Calculated properties

Within r²SCAN+U+rVV10, infinite-layer CaCuO2 is found to have a K0 of 140 GPa. Experimentally, it has a bulk modulus of 96 GPa.